First-principles data

According to DFT-HSE06, ordered Ga0.5Al0.5N (P-4m2) has a theoretical smallest direct gap of 4.024 eV.

According to HSE06@PBE, 4H-carborundum (P63mc) (initial space group P63mc, form 1) has a theoretical smallest direct gap of 4.400 eV. When SiC (3C, F-43m) is measured, the smallest direct gap is 5.8 eV (X5v-X1c critical point transition, assigned with band calculation, reflectivity).

According to DFT-PBE, the cadmium zinc oxide CdZn5O6 (Cm) ((100) in-plane biaxial strain of +2.4%, no out-of-plane cell relaxation) has a theoretical smallest direct gap of 0.388 eV.

According to PBE+D3(BJ), Ga4TeSeS2 (P3m1) ((0001) in-plane biaxial strain of +1.6%, no out-of-plane cell relaxation) has a theoretical smallest direct gap of 0.250 eV.

At the HSE06@PBE level, InGaSSe (P3m1) shows a theoretical smallest direct gap of 1.388 eV.

According to DFT (LDA), Cs2SnBr3I3 (Fmm2) (+4.5% [001]/[010] shear strain) (remark: doubtful: the gap is so narrow that the bands may be crossed or inverted) has a theoretical smallest direct gap of 0.123 eV. In the lab, unstrained Cs2SnBr3I3 (cubic, Fm-3m) shows a band gap of 1.43 eV.

At the DFT-PBE level, tungsten(VI) sulfide (Cmcm) shows a theoretical smallest direct gap of 0.373 eV.

At the GFN1-xTB (tight binding) level, Mo4S3Se4Te (Cm) (+1.6% uniaxial strain along [010]) shows a theoretical smallest direct gap of 0.995 eV.

According to HSE06@PBE, CsCl-type rubidium iodide has a theoretical smallest direct gap of 4.577 eV. In the lab, RbI (rocksalt, Fm-3m) shows a band gap of 6.1 eV.

At the DFT-HSE06 level, TlInI2 (P4/mmm) shows a theoretical smallest direct gap of 1.891 eV.

According to HSE06@PBE, high quartz (silicon(IV) oxide) (ε_biax = -1% in the (0001) plane) has a theoretical smallest direct gap of 7.538 eV. Measurements on unstrained SiO2 (P42/mnm) find an optical gap of 8.75 eV (single crystal, 290 K, optical absorption threshold).

According to HSE06@PBE, matlockite-type BaFBr (P4/nmm) has a theoretical smallest direct gap of 5.979 eV. Experiment gives BaFBr (P4/nmm) a band gap of 8.3 eV (excitation spectrum threshold).

According to DFT-PBE, Rb2Hf2O5 (P4/mmm) has a theoretical smallest direct gap of 1.947 eV.

According to HSE03, cubic PbTiO3 (Pm-3m) has a theoretical smallest direct gap of 2.488 eV.

At the r2SCANh level, the indium gallium oxide InGaO3 (P63/mmc) shows a theoretical smallest direct gap of 2.947 eV. When InGaO3 (β-Ga2O3 type, C2/m) is measured, the band gap is 3.3 eV (approximate).

At the WC level, cadmium(II) sulfide (P63/mmc) (uniaxial strain ∥ [11-20]: +2%, transverse dimensions constant) shows a theoretical smallest direct gap of 0.519 eV. In experiments on unstrained CdS (wurtzite, P63mc), the band gap is 2.58 eV (exciton reflectance).

According to DFT (LDA), the scandium aluminum nitride Sc2AlN3 (Immm) has a theoretical smallest direct gap of 1.423 eV.

According to HSEsol, KAgBrI (R3m) (pressure: 1.5 GPa) has a theoretical smallest direct gap of 3.338 eV.

According to GW (G0W0 from PBE), PbSiS4 (P-4m2) has a theoretical smallest direct gap of 1.494 eV.

According to HSEsol, the zinc zirconium titanium oxide Zn2ZrTiO6 (C2/m) (ε_biax = +2% in the (001) plane) has a theoretical smallest direct gap of 4.154 eV.

At the DFT-PBE level, the yttrium gallium aluminum nitride YGa2Al3N6 (P3m1) (ε_biax = +3% in the (11-20) plane) shows a theoretical smallest direct gap of 1.738 eV.

At the rev-vdW-DF2 level, Ga4Al4NP7 (Cm) (+3.6% [001]/[010] shear strain) shows a theoretical smallest direct gap of 0.289 eV.

At the GW (G0W0 from PBE) level, CdZnSSe (P3m1) shows a theoretical smallest direct gap of 1.437 eV. In experiments on Cd0.5Zn0.5S0.5Se0.5 (wurtzite, P63mc), the band gap is 2.45 eV (film, 300 K, optical transmission).

At the PBE+rVV10L level, ZnSiO3 (R-3) (on the lattice of ZnGeO3) shows a theoretical smallest direct gap of 2.581 eV.